Simulation summary

We ran RPBE on Pd4Ni4Ge3Si5 (Pm) (on the lattice of Co4Ni4Ge3Si5) and found that its computed electronic band gap is 0.00 eV.
When rhombohedral CdMnO2 (R-3m, #166) is calculated with r2SCAN meta-GGA, the computed electronic band gap is 0.00 eV.
When Sn4SSe3 (Pm) is calculated with HSE06@PBE, the computed electronic band gap is 1.03 eV. In the lab, Sn4SSe3 (alloy, Pnma) shows a band gap of 0.94 eV (300 K).
When PtAu3Bi2Sn2 (P3m1) (at 1 GPa) is calculated with DFT (PBE), the computed electronic band gap is 0.00 eV.
When rhombohedral ordered Cd0.4Zn0.6O (R3m, #160) (same cell size and shape as Mg2Zn3O5) is calculated with DFT-LDA, the computed electronic band gap is 0.00 eV. Experimentally, Cd0.4Zn0.6O (alloy, wurtzite, P63mc) has an optical gap of 2.95 eV (direct, electrodeposited polycrystalline film, optical transmission).
We ran DFT (PBEsol) on orthorhombic Sr2BiNbO6 (Pmm2, #25) and found that its computed electronic band gap is 1.37 eV.
We ran DFT (PBE) on orthorhombic AgTlTe (Pnma, #62) (biaxially strained by +1.6% in the (001) plane, cell otherwise fixed) and found that its computed electronic band gap is 0.67 eV.
When monoclinic ordered Zr0.5Ti0.5Ge (P2/m, #10) is calculated with optB86b-vdW, the computed electronic band gap is 0.00 eV.
When MgZnO2 (P3m1) (at 1.5 GPa) is calculated with HSE06@PBE, the computed electronic band gap is 3.63 eV. In the lab, Mg0.5Zn0.5O (alloy) shows a band gap of 4.5 eV (film).
When tetragonal Ca2FeTaO6 (I4/m, #87) is calculated with DFT (PBE) (remark: not the ground state), the computed electronic band gap is 0.22 eV.
When rhombohedral CuBiPI (R3m, #160) is calculated with DFT (PBEsol), the computed electronic band gap is 0.00 eV.
We ran GW (G0W0@PBEsol) on tetragonal YTaO4 (I-4m2, #119) and found that its computed electronic band gap is 4.07 eV. Measurements on YTaO4 (phase not stated) find an optical gap of 5.0 eV (luminescence excitation spectrum).